DFT results

| compound | space group | system | observed | theory | remark | result |
|---|---|---|---|---|---|---|
| orthorhombic IrAl3 | Cmcm | - | - | mBEEF | - | volume 14.7 Å3/atom |
| orthorhombic Ni2Ta4S7O5 | Amm2 | - | - | HSE12 | doubtful: the cell and its end members may not have kept one structure | mixing energy relative to NiTa2O6 and NiTa2S6 in the P42/mnm structure 81.17 meV/atom |
| rock-salt zirconium nitride | - | uniaxial strain ∥ [111]: +3% | unstrained ZrN (Fm-3m): band gap = 0 eV (a metal, no gap) | TPSS | - | calculated band-gap energy 0.00 eV |
| tetragonal MgAg2ZrSe4 | I-42m | - | - | PBEsol | - | formation energy per atom -0.70 eV per atom |
| Ca2AuAs | Fm-3m | - | - | PBEsol | without LO-TO splitting | highest Γ-point phonon frequency 195 cm-1 |
| rhombohedral Ni5Pb | R32 | - | - | PBEsol | without LO-TO splitting | highest Γ-point phonon frequency 260 cm-1 |
| orthorhombic CdMnSe2 | Pmm2 | - | - | HSE06 | not the ground state | largest single-site spin moment (m_max) 4.608 μ_B |
| Ti3Nb3Au2 | R32 | - | - | r2SCAN | - | basal-plane ρe-ph at 300 K 61.74 uOhm cm; c-axis ρe-ph at 300 K 65.76 uOhm cm; λe-ph 0.317; mean free path le of conduction electrons at 300 K 5.235 nm |
| rhombohedral ZnGeN2 (zinc germanium nitride) | R-3m | - | ZnGeN2 (alloy, P63mc): electron mobility = 17 cm²/(V s) (film, 295 K, Hall mobility, Hall effect); ZnGeN2 (phase not stated): electron mobility = 17 cm²/(V s) (298 K, Hall mobility, highest among MOCVD films on sapphire, unintentional n-type 2e18-2e19 cm-3) | PBEsol on HSE06 bands + spin-orbit coupling | doubtful | one-third of the trace of the electron mobility tensor at 300 K 209.9 cm2/V·s; 300 K electron mobility parallel to the basal plane 222.4 cm2/V·s; electron mobility along the c axis at 300 K 184.9 cm2/V·s; mean μe in the strained plane at 300 K 203.7 cm2/V·s; electron mobility μ⊥ (perpendicular to the strained plane, T = 300 K) 222.4 cm2/V·s; hole mobility μh at 300 K (averaged over directions) 65.74 cm2/V·s |
| Mg3Au2Cu | Cmmm | - | - | HSE06 | - | electronic density of states near the Fermi level (within about 0.2 eV) 0.256 states/eV per atom |
| tetragonal Nb5Mo3 | P4/mmm | biaxially strained by -1% in the (100) plane | - | SevenNet-l3i5 (machine-learned potential) | - | lowest ω_opt(Γ) (< 0 if imaginary) 49.07 cm-1 |
| orthorhombic Zr4RuCu | Cmmm | - | - | HISS | - | electronic density of states near the Fermi level (within about 0.2 eV) 0.492 states/eV per atom |
| orthorhombic Ti2VSi3 | Amm2 | pressure: 12 GPa | - | PBEsol | - | electronic density of states near the Fermi level (within about 0.2 eV) 0.601 states/eV per atom |
| PtNi4 | I4/m | - | - | HSE06 | doubtful: it relaxed to a cell whose proportions differ from the given one's by over 8% | net spin moment 0.77 μ_B/atom |
| La2Cd4Zn2GaSn | C222 | - | - | PBEsol | - | formation energy per atom -0.31 eV per atom |
| monoclinic PdPt3Ag | C2/c | - | - | r²SCAN+rVV10 | - | volume 15.3 Å3/atom |
| tetragonal YTa2Rh3 | P4/mmm | - | - | HSE06 | - | lowest ω_opt(Γ) (< 0 if imaginary) 56.60 cm-1 |
| monoclinic ordered Zr0.5Ti0.5Se2 | P2/m | uniaxial strain ∥ [010]: -3% | - | rVV10 | - | lowest ω_opt(Γ) (< 0 if imaginary) -92.15 cm-1 |
| tetragonal LaRu2As2 | I4/mmm | - | band gap = 0 eV (a metal, no gap) | HSE06 | - | calculated band-gap energy 0.00 eV |
| rhombohedral In3Ga2B2Bi7 | R3m | - | - | r²SCAN+SOC | - | electronic density of states near the Fermi level (within about 0.4 eV) 0.188 states/eV per atom |
| rhombohedral PtF3 (platinum trifluoride) | R-3c | - | - | r2SCAN | - | volume 13.7 Å3/atom |
| tetragonal InTiGa2 | P4/mmm | - | - | HSE03 | - | electronic density of states near the Fermi level (within about 0.2 eV) 0.533 states/eV per atom; mean magnitude of the group velocity on the Fermi surface 5.736 10⁵ m/s |
| rhombohedral Mg4Rh3Ni | R-3m | - | - | r2SCAN | - | formation energy per atom -0.40 eV per atom |
| Lu2Rh3Ge | R-3m | - | - | WC | - | electronic density of states near the Fermi level (within about 0.2 eV) 0.565 states/eV per atom |